Simulation summary

ilmenite-type LiNbO3 in R-3; LDA; ΔHf -2.9 eV per atom; vs measured: LiNbO3 (rhombohedral, R3c): formation enthalpy = -2.782 eV/atom (powder, 298 K, oxide melt solution calorimetry with thermochemical cycle)
ordered W0.5Mo0.5O3 in Pmm2, #25, +1% biaxial strain in the (010) plane; PBEsol; theoretical lowest direct bandgap 0.619 eV
ordered HgSe0.75Te0.25 in P3m1, #156, on the lattice of Cd4Se3Te; r2SCAN+D3(BJ)-ATM; theoretical bandgap energy 0.0 eV
NiKRb2F5 in P4/mbm, #127; r2SCAN; net magnetization 0.2 μB per atom
ordered Mg0.25Zn0.75O in Cc, #9, -3% biaxial strain in the (001) plane; rigid-ion Morse (force field); cell volume per atom 11 Å³ per atom
HfSi5N8 in I-4, #82; GFN1-xTB (tight binding); elastic modulus C33 246.5 GPa; elastic modulus C44 80.96 GPa
Cd4SSe3 in Pmmm; PBE; theoretical bandgap energy 0.0 eV
wurtzite AlN in P63mc; PBE; cell volume per atom 11 Å³ per atom; vs measured: volume = 10.43 Å³/atom (diffraction)
rutile WO2 in P42/mnm, -1.5% biaxial strain in the (001) plane; LDA; near-Fermi-level density of states (DOS, window half-width ≈ 0.2 eV) 0.267 states/eV per atom; strain-induced change in total energy 11.48 meV/atom; mean in-plane normal stress in the tension-positive convention -11.06 GPa
Ir2TiHfSi4 in Pm, #6, -1% uniaxial strain along [010]; rVV10; near-Fermi-level density of states (DOS, window half-width ≈ 0.2 eV) 0.564 states/eV per atom; strain-induced change in total energy 0.564 meV/atom; uniaxial stress (tension positive) -1.168 GPa
Al3InP2As2 in I212121, #24; PBEsol+D3(BJ) (remark: doubtful: it includes the strain energy of another functional's geometry); energy per atom referenced to the Pmm2 atomic arrangement -4.927 meV/atom
TiN, +2% biaxial strain in the (110) plane; PBEsol; near-Fermi-level density of states (DOS, window half-width ≈ 0.2 eV) 0.420 states/eV per atom; average Fermi velocity 7.018 10⁵ m/s; strain-induced change in total energy 13.71 meV/atom; mean in-plane normal stress in the tension-positive convention 11.53 GPa